[PBEsol] CuInSeS in I2₁2₁2₁, 1 + 1 superlattice: calculated band gap = 0.00 eV; vs experimental value: CuInSeS (alloy, I-42d): band gap = 1.2 eV
[HSE06] Ti₄Ni₃Pt₃ in Amm2, 1 + 1 superlattice: formation energy = -0.74 eV per atom
[r2SCANh] La₂TaNbO₈ in Cm, 1 + 1 superlattice: calculated band gap = 4.30 eV
[MACE-MPA-0+D3(BJ) (machine-learned potential)] MgSnSi₂O₆, freestanding sheet, two layers, parallel, Sn over Mg: binding energy of the two layers = 0.510 J/m²
[PBEsol] HfZrNi₄Si₄ in Cmme, 2 + 2 superlattice: formation energy = -0.87 eV per atom
[DD-r2SCANH] Cs2MnCdBr6 in P-3m1, 1 + 1 superlattice: calculated band gap = 5.45 eV
[MACE-MPA-0 (machine-learned potential)] LaAuAlGa2 in Imm2: volume = 21.0 Å³ per atom
[TM] Ta₄MoWFe₂ in P4/mmm, 1 + 1 superlattice: magnetic moment = 0.16 μB per atom
[WC] Ta₄W₂TiAl in P4/mmm, 1 + 1 superlattice: density of states within about 0.4 eV of the Fermi level = 0.903 states/eV per atom
[PET-OMat-S (machine-learned potential)] TaVMo₂Mn₂Ge₂ in P-4m2, 1 + 1 superlattice: shear modulus (Hill average) = 58.81 GPa, Young's modulus (Hill average) = 159.0 GPa, Poisson's ratio (Hill average) = 0.352, longitudinal speed of sound in a polycrystal = 5.123 km/s, transverse speed of sound in a polycrystal = 2.448 km/s, elastic Debye temperature = 337.2 K
[PBEsol] Ta₅Nb₅Ru₂ in P2/c, 2 + 2 superlattice: formation energy = -0.19 eV per atom
[AM05] rocksalt KBr: volume = 37.2 Å³ per atom; vs experimental value: volume = 35.69 Å³/atom (diffraction)